Calculated properties

Compound & Space group & Theory & V/N [Å^3/atom] & experimental value \\
\hline
LaYTe$_{2}$O$_{2}$ & Aea2 & PBEsol & 21.5 & - \\
PtNiCo2B4 & Cm, #8 & PBEsol & 8.4 & - \\
Pd$_{8}$CuGe$_{2}$ & Immm & r²SCAN & 14.8 & - \\
HfZr3Sn2S4Se8 & Cm & rev-vdW-DF2 & 24.5 & - \\
V$_{6}$Ga$_{2}$CN & C2/m & r²SCAN & 11.9 & - \\
K$_{2}$Cu$_{2}$SiC$_{3}$ & I4mm & r²SCAN & 25.6 & - \\
Y$_{5}$HfP$_{6}$ & C2/m & r²SCAN & 21.9 & - \\
Hf$_{3}$Nb$_{3}$Pd$_{4}$Al$_{6}$ & Amm2 & HSE06 & 17.5 & - \\
TiV$_{5}$Cr$_{2}$ & I4/mmm & PBEsol & 12.8 & - \\
CaY$_{3}$ & P$\bar{6}$m2 & PBEsol & 33.0 & - \\
cubic perovskite CsCdCl$_{3}$ & - & LAK & 29.7 & volume 28.12 Å³/atom (diffraction) \\
Pd$_{4}$Au$_{5}$ & I4/mmm & MACE-MPA-0 (machine-learned potential) & 16.9 & - \\
IrNiCu$_{5}$ & Cm & r²SCAN & 11.8 & - \\
CsKH$_{2}$Br$_{4}$ & I422 & WC & 30.8 & - \\
RuCo4Ga3 & P4/mmm & PBEsol & 11.5 & - \\
Sc$_{4}$SbS$_{4}$ & C2/m & r²SCAN & 21.7 & - \\
CoPt$_{2}$Cu$_{4}$ & P1 & EAM (force field) & 12.0 & - \\
LaPd$_{2}$Sn$_{2}$ & C2/m & vdW-DF-C09 & 22.8 & - \\
VHfNbC$_{3}$ & P3m1 & MACE-MPA-0 (machine-learned potential) & 11.0 & - \\
Hg$_{2}$SSe & I$\bar{4}$2d & Stillinger-Weber (force field) & 26.6 & - \\
Ag$_{2}$GeSSe$_{2}$ & Cmc2$_{1}$ & PET-OMat-S (machine-learned potential) & 25.2 & - \\
Hg$_{3}$Mg$_{6}$SeS$_{5}$Te$_{3}$ & P31m & PET-OMat-S (machine-learned potential) & 27.9 & - \\
AgSn$_{4}$Sb$_{5}$ & I4/mmm & PET-OMat-S (machine-learned potential) & 28.5 & - \\
RaAlSiH & P3m1 & r²SCAN & 22.5 & - \\